| formula | symmetry | system | functional | result | expt. |
|---|---|---|---|---|---|
| LaYAl2O6 | R32 | - | PBE | unit-cell parameter a 5.364 angstrom; c 13.01 angstrom; ρ_calc 5.807 g/cm^3; mean nearest-neighbor separation 2.003 angstrom; shortest La nearest-neighbour distance 2.409 angstrom; largest La–ligand distance in the first coordination shell 2.409 angstrom | - |
| SrLuCuS3 | Cmcm, #63 | -1.5% equibiaxial strain in (001) | r2SCAN | unit-cell parameter a 3.835 angstrom; b 12.78 angstrom; c 10.09 angstrom; ρ_calc 5.669 g/cm^3; mean nearest-neighbor separation 2.481 angstrom; shortest Sr nearest-neighbour distance 2.942 angstrom | SrLuCuS3 (Cmcm): a = 3.911, b = 12.95, c = 10.021 Å (powder XRD, on the paper's own axes) |
| PdCrO2 | C2/m | -0.75% biaxial strain in the (010) plane | PBE | unit-cell parameter a 4.966 angstrom; b 2.995 angstrom; c 6.273 angstrom; ρ_calc 7.011 g/cm^3; mean nearest-neighbor separation 1.982 angstrom; shortest Pd nearest-neighbour distance 2.013 angstrom | - |
| ordered CoGe0.25Si0.75 | R3, #146 | at 8 gigapascals | LDA | unit-cell parameter a 6.152 angstrom; c 7.582 angstrom; ρ_calc 7.871 g/cm^3; mean nearest-neighbor separation 2.281 angstrom; shortest Co nearest-neighbour distance 2.271 angstrom; largest Co–ligand distance in the first coordination shell 2.712 angstrom | - |
| In3PAsSb | Cm, #8 | uniaxially strained by +1.5% along [100] | r2SCAN | unit-cell parameter a 14.73 angstrom; b 4.366 angstrom; c 6.167 angstrom; ρ_calc 5.309 g/cm^3; mean nearest-neighbor separation 2.629 angstrom; shortest P nearest-neighbour distance 2.574 angstrom | - |
| cubic antiperovskite Sr3NP | - | - | PBEsol | unit-cell parameter a 5.015 angstrom; ρ_calc 4.053 g/cm^3; mean nearest-neighbor separation 2.715 angstrom | - |
| SiGeP2O | P2_1, #4 | +1% equibiaxial strain in (010) | r2SCAN | unit-cell parameter a 6.031 angstrom; b 5.934 angstrom; c 6.107 angstrom; ρ_calc 3.038 g/cm^3; mean nearest-neighbor separation 1.920 angstrom; shortest Ge nearest-neighbour distance 1.829 angstrom | - |
| Nb6CdIn | Pm-3, #200 | - | PBEsol | unit-cell parameter a 5.240 angstrom; ρ_calc 9.055 g/cm^3; mean nearest-neighbor separation 2.687 angstrom | - |